Q: What does GGA-PBEsol give for fluorite-type AuIn$_2$?
A: The unit cell dimension a is 6.544 angstrom, the density is 10.11 g/cc, the average nearest-neighbor distance ⟨d$_{NN}$⟩ is 2.834 angstrom, the minimum distance from Au to its nearest neighbors is 2.834 angstrom and the distance from gold to the furthest atom in its first coordination sphere is 2.834 angstrom.
When it is measured, a = 6.5 Å (C1 (fluorite or antifluorite type)) and the density is 10.3 g/cm³.

Task: estimate the r²SCAN result for gray tin (Sn) (under an applied pressure of 1.5 GPa).
Answer: unit cell dimension a 6.496 angstrom, density 5.753 g/cc, average nearest-neighbor distance ⟨d$_{NN}$⟩ 2.813 angstrom, minimum distance from Sn to its nearest neighbors 2.813 angstrom, distance from tin to the furthest atom in its first coordination sphere 2.813 angstrom and change in cell volume -3.176 %
Experiment gives Sn (Fd-3m) at ambient pressure a = 6.489 Å (298 K, semiconducting form). Experiment gives Sn (gray tin, Fd-3m) at ambient pressure a density of 5.765 g/cm³.

Q: What does r²SCAN give for YGa$_2$ [P6/mmm] (under an applied pressure of 2 GPa)?
A: The unit cell dimension a is 4.147 angstrom, the unit cell dimension c is 4.095 angstrom, the density is 6.216 g/cc, the average nearest-neighbor distance ⟨d$_{NN}$⟩ is 2.647 angstrom, the minimum distance from Ga to its nearest neighbors is 2.395 angstrom and the distance from gallium to the furthest atom in its first coordination sphere is 2.395 angstrom.
Experiment gives YGa2 (P6/mmm) at ambient pressure a = 4.2, c = 4.1 Å.

Task: estimate the GGA-PBEsol result for Ge.
Answer: unit cell dimension a 5.672 angstrom, density 5.289 g/cc, average nearest-neighbor distance ⟨d$_{NN}$⟩ 2.456 angstrom and average bond length from Ge to its 4 closest atoms 2.456 angstrom
Measurements on it find a = 5.658 Å (cubic) and a density of 5.327 g/cm³ (298 K, given as specific gravity).

Task: estimate the GGA-PBEsol result for A15 V$_3$Sn.
Answer: unit cell dimension a 4.900 angstrom, density 7.664 g/cc and average nearest-neighbor distance ⟨d$_{NN}$⟩ 2.522 angstrom
In experiments on it, a = 4.94 Å (powder).

Q: What does GGA-PBEsol give for MgZnO2 [P3m1] (+2% biaxial strain in the (0001) plane)?
A: The unit cell dimension a is 3.331 angstrom, the unit cell dimension c is 4.984 angstrom, the density is 4.220 g/cc, the average nearest-neighbor distance ⟨d$_{NN}$⟩ is 1.985 angstrom, the minimum distance from Zn to its nearest neighbors is 1.990 angstrom and the distance from zinc to the furthest atom in its first coordination sphere is 1.992 angstrom.

Q: What does GGA-PBEsol give for cubic CdF$_2$?
A: The unit cell dimension a is 5.396 angstrom, the density is 6.358 g/cc and the average nearest-neighbor distance ⟨d$_{NN}$⟩ is 2.337 angstrom.
When it is measured, a = 5.388 Å and the density is 6.33 g/cm³ (298 K).

Task: estimate the GGA-PBEsol result for MgAg$_2$Zn [Fm$\bar{3}$m].
Answer: unit cell dimension a 6.376 angstrom, density 7.828 g/cc and average nearest-neighbor distance ⟨d$_{NN}$⟩ 2.761 angstrom
In the lab, it shows a = 6.452 Å (diffraction).

Q: What does GGA-PBEsol give for Rh (under an applied pressure of 20 GPa)?
A: The unit cell dimension a is 3.711 angstrom, the density is 13.38 g/cc, the average nearest-neighbor distance ⟨d$_{NN}$⟩ is 2.624 angstrom, the minimum distance from Rh to its nearest neighbors is 2.624 angstrom, the distance from rhodium to the furthest atom in its first coordination sphere is 2.624 angstrom and the change in cell volume is -5.640 %.
In the lab, Rh (fcc, Fm-3m) at ambient pressure shows a = 3.8 Å (298 K) and a density of 12.4 g/cm³ (298 K).

Task: estimate the GGA-PBEsol result for zinc-blende CdTe [F-43m] (at 2 GPa).
Answer: unit cell dimension a 6.399 angstrom, density 6.085 g/cc, average nearest-neighbor distance ⟨d$_{NN}$⟩ 2.771 angstrom, minimum distance from Cd to its nearest neighbors 2.771 angstrom, distance from cadmium to the furthest atom in its first coordination sphere 2.771 angstrom and change in cell volume -4.261 %
As measured, CdTe (F-43m) at ambient pressure has a density of 5.85 g/cm³ (300 K). As measured, CdTe (cubic, F-43m) at ambient pressure has a = 6.477 Å.

Task: estimate the GGA-PBEsol result for GaAl$_2$BN$_4$ [I$\bar{4}$2m].
Answer: unit cell dimension a 4.242 angstrom, unit cell dimension c 8.319 angstrom, density 4.228 g/cc and average nearest-neighbor distance ⟨d$_{NN}$⟩ 1.722 angstrom

Task: estimate the GGA-PBEsol result for WMoC [P3m1].
Answer: unit cell dimension a 3.031 angstrom, unit cell dimension c 4.636 angstrom, density 13.14 g/cc and average nearest-neighbor distance ⟨d$_{NN}$⟩ 2.106 angstrom

Q: What does GGA-PBEsol give for ScInGaN3 [P3m1] (+2.25% biaxial strain in the (0001) plane)?
A: The unit cell dimension a is 3.234 angstrom, the unit cell dimension c is 7.542 angstrom, the density is 6.598 g/cc, the average nearest-neighbor distance ⟨d$_{NN}$⟩ is 2.230 angstrom, the minimum distance from Ga to its nearest neighbors is 2.195 angstrom and the distance from gallium to the furthest atom in its first coordination sphere is 2.207 angstrom.

Task: estimate the GGA-PBEsol result for B1 SrSe.
Answer: unit cell dimension a 6.195 angstrom, density 4.653 g/cc, average nearest-neighbor distance ⟨d$_{NN}$⟩ 3.098 angstrom, minimum distance from Sr to its nearest neighbors 3.098 angstrom and distance from strontium to the furthest atom in its first coordination sphere 3.098 angstrom
Experiment gives SrSe (Fm-3m) a = 6.246 Å (rock salt) and a density of 4.54 g/cm³.

Task: estimate the GGA-PBEsol result for LiF (under an applied pressure of 1.5 GPa).
Answer: unit cell dimension a 3.988 angstrom, density 2.716 g/cc, average nearest-neighbor distance ⟨d$_{NN}$⟩ 1.994 angstrom, minimum distance from F to its nearest neighbors 1.994 angstrom, distance from fluorine to the furthest atom in its first coordination sphere 1.994 angstrom and change in cell volume -1.899 %
As measured, LiF (Fm-3m) at ambient pressure has a = 4.02 Å and a density of 2.639 g/cm³ (single crystal, 298 K).

Q: What does GGA-PBEsol give for GaB2P3 [P3m1]?
A: The unit cell dimension a is 3.392 angstrom, the unit cell dimension c is 8.513 angstrom, the density is 3.607 g/cc and the average nearest-neighbor distance ⟨d$_{NN}$⟩ is 2.018 angstrom.